{"formula": "Ho2AlS", "sg": "R-3m", "xc": "r2SCAN+rVV10", "remark": "4f levels left out", "calculated bandgap [eV]": 0.0}
{"formula": "Tb2(CN2)NBr", "sg": "Cmmm, orthorhombic", "xc": "HSE06", "remark": "4f levels left out", "calculated bandgap [eV]": 2.7}
{"formula": "CaLa2Se4 (calcium lanthanum selenide)", "sg": "I-42d, tetragonal", "xc": "G0W0 with spin-orbit coupling", "calculated bandgap [eV]": 3.0}
{"formula": "Cu2CdSiSe4", "sg": "I-42m, tetragonal", "xc": "r2SCANh", "calculated bandgap [eV]": 1.4}
{"formula": "BiRhTe", "sg": "P213", "xc": "HSEsol", "calculated bandgap [eV]": 0.4}
{"formula": "jeppeite (potassium hexatitanate)", "sg": "C2/m, monoclinic", "xc": "HSE06", "calculated bandgap [eV]": 4.5, "measured": "band gap 3.5 eV (powder)"}
{"formula": "MnScGaS4 (manganese scandium gallium sulfide)", "sg": "Pnma, orthorhombic", "xc": "HSE06", "calculated bandgap [eV]": 2.3}
{"formula": "MgHgTe2 (magnesium mercury telluride)", "sg": "R3m, rhombohedral", "xc": "HSE06", "calculated bandgap [eV]": 1.0}
{"formula": "Zn2PbSiP4", "sg": "I-4", "xc": "HSE06", "calculated bandgap [eV]": 1.0}
{"formula": "Na6MgCl8 Suzuki phase", "xc": "HSE06", "calculated bandgap [eV]": 6.7}
{"formula": "MgTeO4", "sg": "P2/c, monoclinic", "xc": "r2SCAN+rVV10", "calculated bandgap [eV]": 2.5}
{"formula": "LaCuSe2 (lanthanum copper selenide)", "sg": "P2_1/c, monoclinic", "xc": "r²SCAN", "calculated bandgap [eV]": 1.2}
{"formula": "LuTa3O9 (lutetium tantalum oxide)", "sg": "P2_1/m, monoclinic", "xc": "HSE06", "calculated bandgap [eV]": 5.0}
{"formula": "BiSc3Te2 (bismuth scandium telluride)", "sg": "Immm, orthorhombic", "xc": "r2SCAN+rVV10", "calculated bandgap [eV]": 0.0}
{"formula": "spinel CuRh2S4", "sg": "Fd-3m", "xc": "r²SCAN", "calculated bandgap [eV]": 0.0, "measured": "band gap 0 eV (a metal, no gap)"}
{"formula": "InGaN2 (indium gallium nitride)", "sg": "P3m1, trigonal", "xc": "HSE06", "calculated bandgap [eV]": 1.4, "measured": "In0.5Ga0.5N (alloy, wurtzite, P63mc): band gap 1.75 eV (film, 295 K, optical absorption)"}